Q: What does LAK give for FeNi2Pt (space group Pmm2) (uniaxially strained by +0.75% along [100])?
A: The computed energy gap is 0.00 eV.

Task: estimate the r²SCAN+D3(BJ)-ATM+SOC result for CN3Zr4 (space group Pm-3m) (-2.4% (001) biaxial strain).
Answer: computed energy gap 0.00 eV

Task: estimate the GGA-PBEsol result for LaNb2O8Y (space group C2) (uniaxially strained by -0.5% along [010]).
Answer: computed energy gap 3.67 eV

Q: What does GGA-PBE give for TiSiC2 (space group P3m1) (+2.4% biaxial strain in the (0001) plane, other dimensions held)?
A: The computed energy gap is 1.14 eV.

Task: estimate the vdW-DF-C09 result for Al7InN8 (space group P4/mmm).
Answer: computed energy gap 2.23 eV

Task: estimate the PBE0 result for AlIn4P2Sb3 (space group Imm2) (+1% (001) biaxial strain).
Answer: computed energy gap 1.18 eV

Q: What does GGA-PBEsol give for Al5As6In (space group P3m1)?
A: The computed energy gap is 1.03 eV.

Task: estimate the GW (G0W0@PBE) result for beta-cristobalite O2Si (space group I-42d) (-0.5% (001) biaxial strain).
Answer: computed energy gap 8.87 eV
Experimentally, unstrained O2Si (phase not stated) has a band gap of 9.0 eV (indirect).

Q: What does GGA-PBE give for GaInN2 (space group Pmc21) (uniaxial [001] strain of -1.5%, laterally clamped)?
A: The computed energy gap is 0.50 eV.
In experiments on In0.5Ga0.5N (alloy, wurtzite, P63mc), the band gap is 1.75 eV (film, 295 K, optical absorption).

Q: What does r²SCAN0 give for AsGa4P2Sb (space group R3m) (lattice parameters set to In4P2AsSb values)?
A: The computed energy gap is 0.00 eV.

Task: estimate the rev-vdW-DF2 result for NbS3TeW (space group P3m1) (+1.6% biaxial (0001) strain at constant perpendicular cell length).
Answer: computed energy gap 0.00 eV

Task: estimate the GGA-PBE result for ClILiNa (space group P4/mmm).
Answer: computed energy gap 4.18 eV

Q: What does rSCAN give for NbSi2Ta2V (space group Amm2) (pressurized to 6 GPa)?
A: The computed energy gap is 0.00 eV.

Task: estimate the PBEsol0 result for LuAg2GaO4 (space group P1).
Answer: computed energy gap 3.21 eV

Task: estimate the LDA result for As2GaIn (space group R-3m).
Answer: computed energy gap 0.00 eV
Measurements on Ga0.5In0.5As (alloy) find a band gap of 0.8 eV (polycrystal, 100 K, direct, n = 5e16 to 2.5e18 cm-3, photoconductivity).

Q: What does GGA-PBEsol give for MnS (space group R-3m) (+3.6% biaxial (0001) strain at constant perpendicular cell length)?
A: The computed energy gap is 0.72 eV.